DFT results

1. Po3S4Se2 (P1): PET-MAD-S 1.6+D3(BJ) (machine-learned potential) volume per atom 28 Å3/atom
2. CuNi4Zr (F-43m): r²SCAN+rVV10 volume per atom 12 Å3/atom
3. ordered Ta0.5Nb0.5 (Fd-3m): LAK volume per atom 19 Å3/atom
4. AlKO2 (Pna21): DFT-PBEsol volume per atom 15 Å3/atom [measured: AlKO2 (Pbca): volume 14.35 Å³/atom (diffraction)]
5. MgScSn2 (P4/mmm): DFT-PBEsol volume per atom 22 Å3/atom
6. CdCsCuSe2 (Cmme): DFT-r2SCAN volume per atom 30 Å3/atom
7. FHgK (P4/nmm): DFT-r2SCAN volume per atom 24 Å3/atom
8. AuCuIn4Sc6 (I4/mmm): PET-MAD-S 1.6 (machine-learned potential) volume per atom 21 Å3/atom
9. Hf2NNb (Cmmm): DFT-PBEsol volume per atom 16 Å3/atom
10. vacancy-ordered double perovskite Br6PdRb2: SevenNet-l3i5+D3(BJ) (machine-learned potential) volume per atom 31 Å3/atom [measured: volume 27.94 Å³/atom (diffraction)]
11. BaGaAlSe4 (P4/nbm), -1.5% biaxial strain in the (001) plane: DFT-PBEsol volume per atom 28 Å3/atom
12. CdZn3Se4 (R3m): DFT (LDA) volume per atom 23 Å3/atom
13. InY4Zn (P4/mmm): SevenNet-0 (machine-learned potential) volume per atom 28 Å3/atom
14. AlZn3 (C2/m), ε_biax = -1% in the (010) plane: r²SCAN+D4 (remark: doubtful: the k-mesh, or the interpolation on it, may be too coarse) volume per atom 15 Å3/atom
15. Al3CuSm6Zn2 (Cmmm): PET-OMat-S (machine-learned potential) volume per atom 24 Å3/atom
16. chalcopyrite CuGaSe2 (I-42d): PET-OMat-S+D3(BJ) (machine-learned potential) volume per atom 22 Å3/atom [measured: volume 21.76 Å³/atom (293 K, diffraction)]
17. AlGa2La (P-3m1): DFT-r2SCAN volume per atom 23 Å3/atom
18. CdHg2Zn3Se6 (Pmm2): PET-OMat-S+D3(BJ) (machine-learned potential) volume per atom 26 Å3/atom
19. CGeSi10 (P3m1): BEEF-vdW volume per atom 19 Å3/atom
20. MnS (I-4m2): vdW-DF-cx+U volume per atom 23 Å3/atom [measured: MnS (F-43m): volume 21.95 Å³/atom (diffraction)]
21. Cu2MgSe4Si (Pmn21): DFT-PBEsol volume per atom 22 Å3/atom [measured: volume 21.98 Å³/atom (293 K, diffraction)]
22. Cu5F8In (I-4): HISS volume per atom 13 Å3/atom
23. Pt5Mg (P4/mmm): EAM (force field) volume per atom 16 Å3/atom
24. AlRu3Ti2 (P4/mmm): DFT-PBEsol volume per atom 14 Å3/atom
25. GeO2SiSr6 (Imm2), external pressure of 1.5 GPa: DFT-HSE06 volume per atom 25 Å3/atom
26. CSiSn (P-3m1), uniaxially strained by +3% along [1-100]: DFT-PBEsol volume per atom 18 Å3/atom
27. Ir4GeSi (P4/mmm): MS-PBEl volume per atom 15 Å3/atom
28. BiGa2LaO6 (Imm2): SevenNet-0+D3(BJ) (machine-learned potential) volume per atom 12 Å3/atom
29. BiBrCl5InRb2 (P1): DFT-r2SCAN volume per atom 36 Å3/atom
30. Ge4VW (C2/m): PET-OMAD-S (machine-learned potential) volume per atom 15 Å3/atom
31. SrLiBi (P63/mmc): B1WC volume per atom 29 Å3/atom
32. Ga2O3 (R3m): r²SCAN+D3(BJ)-ATM volume per atom 10 Å3/atom [measured: Ga2O3 (C2/m): volume 10.44 Å³/atom (273 K, diffraction)]